DFT results

| Crystal | Symmetry | System | Functional | Remark | Calculated smallest direct gap [eV] | expt. |
|---|---|---|---|---|---|---|
| In3V3N8 | Pm | +1.2% isotropic strain within the (001) plane | LDA | - | 1.274 | - |
| HfSnS4 | Imma | -1.5% isotropic strain within the (010) plane | PBEsol | doubtful: the gap is so narrow that the bands may be crossed or inverted | 0.017 | - |
| RbPb2I5 | I4/mcm | - | PBEsol | - | 1.882 | - |
| ordered Si0.5Ge0.5 | P-6m2 | (10-10) plane strained biaxially by -1.5%, remaining dimensions unchanged | HSE06@PBE | - | 1.025 | - |
| ordered PbSe0.2Te0.8 | R-3m | [11-20] axis strained uniaxially by -4.5% | HSE06 | - | 0.841 | - |
| CdSc2S4 | I-4 | - | PBE | - | 2.633 | CdSc2S4 (spinel, Fd-3m): band gap 2.3 eV |
| beta-Si3N4 | P6_3/m | relaxed from P63/m | HSE06@PBE | - | 5.952 | Si3N4 (γ, spinel, Fd-3m): band gap 5.05 eV |
| Pt3Ta2Se8 | Pbam | -3% isotropic strain within the (001) plane | PBEsol | - | 0.601 | - |
| Ba2ZrTiO6 | Fm-3m | - | PBEsol | - | 2.303 | - |
| HfSn3S7Se | P3m1 | pressure: 6 GPa | HSE06@PBE | - | 1.757 | - |
| SnSe2 | - | sheet | GLLB-SC | - | 1.901 | - |
| CaF2 | P4_2/mnm | +2.4% isotropic strain within the (001) plane | HSE06@PBE | - | 8.868 | unstrained CaF2 (fluorite, Fm-3m): smallest direct gap 11.7 eV (single crystal, Γ15-Γ1 interband transition, above exciton peak, reflection spectra) |
| ordered Sn0.5Ge0.5Te | Cm | - | HSE06@PBE | - | 0.457 | - |
| KPb2O6I | Fm-3m | - | HSE06@PBE | - | 3.736 | - |
| Hf2Zr3O10 | R-3m | at 4 GPa | TPSS | - | 3.822 | - |
| GaSe | - | sheet | HSE06@PBE | - | 2.700 | - |
| alpha-BeO | - | +3% [11-20] uniaxial strain, lateral dimensions fixed | PBEsol | - | 7.111 | unstrained BeO (P63mc): band gap 10.6 eV |
| thortveitite-type In2Si2O7 | - | -1% isotropic strain within the (001) plane | HSE06@PBE | - | 4.773 | - |
| ZnSn3O4 | P4mm | - | PBE0 | - | 2.996 | - |
| ordered W0.25Mo0.75O3 | Pm | +1.5% isotropic strain within the (001) plane | r2SCAN+rVV10 | - | 2.810 | - |
| SrMgCl4 | P4/mmm | - | PBE+D4 | - | 3.206 | - |
| SiC | P3m1 | - | HSE06@PBE | - | 3.308 | SiC (3C, F-43m): smallest direct gap 6.0 eV (298 K) |
| Si2N2O | Cmc21 | +3% biaxial strain in the (001) plane | GLLB-SC | - | 7.451 | - |
| In2S3 | - | sheet | HSE06@PBE | - | 1.984 | - |
| InBr | - | sheet | HSE06 | - | 3.110 | - |
| zinc-blende GaN | - | - | PBE | - | 1.777 | band gap 3.27 eV (zincblende, direct) |
| KBiTe2 | R-3m | +0.8% isotropic strain within the (0001) plane | PBE | - | 1.188 | - |
| t-ZrO2 | - | - | GW (G₀W₀@LDA) | - | 5.930 | ZrO2 (tetragonal, P42/nmc): smallest direct gap 5.87 eV (film, nanostructure, 5 nm layers in Al2O3 nanolaminate, Al2O3 absorption subtracted, optical transmission and reflection) |
| WS2 | P6_3/mmc | (0001) plane strained biaxially by +2%, remaining dimensions unchanged | HSE06 | - | 2.098 | WS2 (P63/mmc): smallest direct gap 1.97 eV (roughly, as the A exciton's energy, at an unstated temperature, by spectroscopic ellipsometry, on exfoliated multilayer flakes) |
| ordered AgTa0.5Nb0.5O3 | R3 | - | HSE06 | - | 3.463 | - |
| ordered SnGe0.5Si0.5O3 | R3 | - | HSE06@PBE | - | 3.928 | - |
| Pb2ZrTiO6 | P4mm | at 2.5 GPa | HSE06 | - | 3.333 | - |